{"compound": "rhombohedral ordered Mg₀.₅Zn₀.₅O", "space_group": "R3̄m", "system": "+0.8% biaxial strain parallel to (0001)", "method": "PBE+D3", "remark": "doubtful; without LO-TO splitting", "highest phonon wavenumber at q = 0 (without LO–TO splitting) [cm^-1]": 524}
{"compound": "rhombohedral AgNO₃ (lunar caustic)", "space_group": "R3̄c", "method": "r2SCAN meta-GGA", "remark": "without LO-TO splitting", "highest phonon wavenumber at q = 0 (without LO–TO splitting) [cm^-1]": 1326}
{"compound": "tetragonal Ge1 P2 Te4", "space_group": "I4̄m2", "method": "PET-OMat-S (machine-learned potential)", "remark": "without LO-TO splitting", "highest phonon wavenumber at q = 0 (without LO–TO splitting) [cm^-1]": 162}
{"compound": "cubic Ca1 Co1 Cr4 O8", "space_group": "F4̄3m", "method": "PET-OMat-S (machine-learned potential)", "remark": "not the ground state; without LO-TO splitting", "highest phonon wavenumber at q = 0 (without LO–TO splitting) [cm^-1]": 686}
{"compound": "BN (boron nitride)", "system": "2D sheet, ε = +2.4% along the shortest lattice translation, zero transverse strain", "method": "GGA-PBE", "remark": "without LO-TO splitting", "highest phonon wavenumber at q = 0 (without LO–TO splitting) [cm^-1]": 1297}
{"compound": "1T-hafnium(IV) selenide", "space_group": "P3̄m1", "system": "uniaxially strained by -0.8% along [112̄0]", "method": "PBE+D3(BJ)", "remark": "without LO-TO splitting", "highest phonon wavenumber at q = 0 (without LO–TO splitting) [cm^-1]": 221}
{"compound": "PbSnO3", "space_group": "P4mm", "system": "on the lattice of PbTiO3", "method": "GGA-PBE", "remark": "doubtful: it relaxed to a cell whose proportions differ from the given one's by over 8%; without LO-TO splitting", "highest phonon wavenumber at q = 0 (without LO–TO splitting) [cm^-1]": 686}
{"compound": "3R-CaSi2", "space_group": "R-3m", "system": "+2.4% biaxial strain in the (0001) plane", "method": "GGA-PBE", "remark": "without LO-TO splitting", "highest phonon wavenumber at q = 0 (without LO–TO splitting) [cm^-1]": 380, "observed": "unstrained CaSi2 (layered Zintl phase, R-3m): highest zone-centre phonon 415 cm⁻¹ (powder, Raman spectroscopy)"}
{"compound": "Ti4CN3", "space_group": "C2/m", "method": "PET-MAD-S 1.6 (machine-learned potential)", "remark": "without LO-TO splitting", "highest phonon wavenumber at q = 0 (without LO–TO splitting) [cm^-1]": 638}
{"compound": "MoPtNiAl3", "space_group": "Amm2", "method": "PET-OMat-S (machine-learned potential)", "remark": "without LO-TO splitting", "highest phonon wavenumber at q = 0 (without LO–TO splitting) [cm^-1]": 377}
{"compound": "B1 carborundum", "system": "+3% biaxial strain parallel to (001)", "method": "GFN1-xTB (tight binding)", "remark": "without LO-TO splitting", "highest phonon wavenumber at q = 0 (without LO–TO splitting) [cm^-1]": 437, "observed": "unstrained SiC (3C (zinc blende), F-43m): highest zone-centre phonon 797.5 cm⁻¹ (292 K, FTIR reflectance)"}
{"compound": "tetragonal ordered Zn₀.₅Hg₀.₅S", "space_group": "P4̄m2", "system": "uniaxially strained by -0.75% along [100]", "method": "GGA-PBEsol", "remark": "without LO-TO splitting", "highest phonon wavenumber at q = 0 (without LO–TO splitting) [cm^-1]": 301}
{"compound": "trigonal N1 Nb1 Ru1", "space_group": "P3m1", "method": "MACE-MPA-0 (machine-learned potential)", "remark": "doubtful: it relaxed to a cell whose proportions differ from the given one's by over 8%; without LO-TO splitting", "highest phonon wavenumber at q = 0 (without LO–TO splitting) [cm^-1]": 342}
{"compound": "tetragonal Al2 Rh1", "space_group": "P4/mmm", "system": "sheared by +4.5% between the [100] and [001] axes", "method": "GGA-PBE", "remark": "without LO-TO splitting", "highest phonon wavenumber at q = 0 (without LO–TO splitting) [cm^-1]": 366}
{"compound": "HfSiCN", "space_group": "R3m", "method": "GGA-PBEsol", "remark": "without LO-TO splitting", "highest phonon wavenumber at q = 0 (without LO–TO splitting) [cm^-1]": 726}
{"compound": "rutile titanium(IV) oxide", "system": "+2% uniaxial deformation along [001], cell otherwise fixed", "method": "GFN1-xTB (tight binding)", "remark": "without LO-TO splitting", "highest phonon wavenumber at q = 0 (without LO–TO splitting) [cm^-1]": 654, "observed": "unstrained TiO2 (rutile, P42/mnm): highest zone-centre phonon 826 cm⁻¹ (Raman-active B2g mode)"}
{"compound": "LiBi", "space_group": "P4/mmm", "system": "+2.4% uniaxial strain along [100]", "method": "r2SCAN meta-GGA", "remark": "doubtful: the k-mesh, or the interpolation on it, may be too coarse; without LO-TO splitting", "highest phonon wavenumber at q = 0 (without LO–TO splitting) [cm^-1]": 245}
{"compound": "Co3Pt3Fe2", "space_group": "R3m", "method": "EAM (force field)", "remark": "without LO-TO splitting", "highest phonon wavenumber at q = 0 (without LO–TO splitting) [cm^-1]": 285}
{"compound": "NbSiC2", "space_group": "P3m1", "method": "MACE-MPA-0 (machine-learned potential)", "remark": "without LO-TO splitting", "highest phonon wavenumber at q = 0 (without LO–TO splitting) [cm^-1]": 528}
{"compound": "tetragonal Br1 Cl1 H2 Sr2", "space_group": "P4mm", "system": "at 12 GPa", "method": "GGA-PBEsol", "remark": "without LO-TO splitting", "highest phonon wavenumber at q = 0 (without LO–TO splitting) [cm^-1]": 1100}
{"compound": "orthorhombic Nb1 O4 Sb1", "space_group": "Pna2₁", "system": "+0.5% biaxial strain parallel to (001)", "method": "r2SCAN meta-GGA", "remark": "without LO-TO splitting", "highest phonon wavenumber at q = 0 (without LO–TO splitting) [cm^-1]": 900}
{"compound": "LiZnAlF6", "space_group": "P312", "method": "GGA-PBEsol", "remark": "without LO-TO splitting", "highest phonon wavenumber at q = 0 (without LO–TO splitting) [cm^-1]": 563}
{"compound": "hexagonal Mo1 S2 Te2 W1", "space_group": "P6̄m2", "system": "uniaxially strained by -1% along [0001]", "method": "PET-OMAD-S+D3(BJ) (machine-learned potential)", "remark": "without LO-TO splitting", "highest phonon wavenumber at q = 0 (without LO–TO splitting) [cm^-1]": 426}
{"compound": "trigonal BiI₃ (bismuth(III) iodide)", "space_group": "P3̄1m", "method": "PBE+D3(BJ)", "remark": "without LO-TO splitting", "highest phonon wavenumber at q = 0 (without LO–TO splitting) [cm^-1]": 137}